TeSe5(100) slab (C2, #5), thickness t = 21.1 Å
functional: HSE06@PBE
calculated Eg (direct): 1.034 eV

TiSnS4(010) slab (P2_1/c, #14), thickness t = 9.2 Å
functional: HSE06
calculated Eg (direct): 1.320 eV

WMo2S5Te (Cm), sheet, 1 layer
functional: r²SCAN
calculated Eg (direct): 1.700 eV

CsRbOsO4 (I-4, #82)
functional: HSEsol+SOC
calculated Eg (direct): 2.705 eV

WMo2S4Te2 (Cm, #8)
functional: r2SCAN+D3(BJ)
calculated Eg (direct): 1.472 eV

BaTiO3 (C2/c), (010) surface, 10.8 Å film
functional: HISS+SOC
calculated Eg (direct): 5.795 eV
measured: bulk BaTiO3 (P4mm): smallest direct gap = 3.05 eV (298 K, optical absorption)

ordered Rb0.5K0.5C(010) slab (Pnma, #62), thickness t = 8.6 Å
functional: LDA
calculated Eg (direct): 2.743 eV

TaVO5(100) slab (P4/n, #85), thickness t = 13.6 Å
functional: PBEsol
calculated Eg (direct): 1.904 eV

CdHgTe2 (P3m1), (11-20) surface, 6.9 Å film
functional: HSE03
calculated Eg (direct): 1.927 eV

FrSeO2F(010) slab (P2_1/m, #11), thickness t = 9.9 Å
functional: HSE06
calculated Eg (direct): 5.029 eV

CaMg5P4(11-20) slab (P-3m1, #164), thickness t = 4.2 Å
functional: LDA
calculated Eg (direct): 1.298 eV

BiSeI (bismuth selenoiodide) (P2_1/m, #11), free-standing 2D crystal, 3-layer stack
functional: HSE12
calculated Eg (direct): 2.539 eV
measured: BiSeI (Pnma): smallest direct gap = 1.39 eV (film, room-temperature photoluminescence peak)

BaAgBiS3(100) slab (P2_1/m, #11), thickness t = 8.2 Å
functional: GW (G₀W₀@r2SCAN)
calculated Eg (direct): 1.549 eV

Pb7Se6Te (C2/m, #12)
functional: HISS
calculated Eg (direct): 0.891 eV
directional harmonic mean hole mass ⟨1/mh*⟩⁻¹: 0.131 m_e

KNa2P(110) slab (Fm-3m, #225), thickness t = 5.1 Å
functional: r²SCAN
calculated Eg (direct): 0.393 eV

ZnV2O6 (zinc metavanadate) (Amm2, #38), (110) surface, thickness t = 5.6 Å
functional: HSE06
calculated Eg (direct): 3.537 eV
measured: bulk ZnV2O6 (C2/m): smallest direct gap = 2.6 eV (powder, diffuse reflectance)

Rb2AgNbS4, (010) film, about 14 Å thick
functional: HSE06
calculated Eg (direct): 2.596 eV

Hf3S3Se2Te (R3), sheet, 1 layer
functional: HSE06+D3
calculated Eg (direct): 2.061 eV

NaAlI4 (I-4), (100) surface, 14.3 Å film
functional: HSE06
calculated Eg (direct): 4.865 eV

Cu2SiO3(110) slab (Cmc2_1, #36), thickness t = 14.0 Å
functional: HSE06
calculated Eg (direct): 2.628 eV

Cs2AgCuBr6(100) slab (I4/mmm, #139), thickness t = 11.1 Å
functional: r²SCAN
calculated Eg (direct): 0.376 eV

K2HSBr (P21/m), (010) surface, 7.2 Å film
functional: r2SCAN+D4
calculated Eg (direct): 3.631 eV

MgGeN2 (magnesium germanium nitride) (P2_1/c, #14)
functional: LDA
calculated Eg (direct): 2.528 eV
measured: MgGeN2 (Pna21): band gap = 4.28 eV (film, optical transmittance)

KAuTe2(100) slab (P4/mbm, #127), thickness t = 8.0 Å
functional: HSE06
calculated Eg (direct): 1.862 eV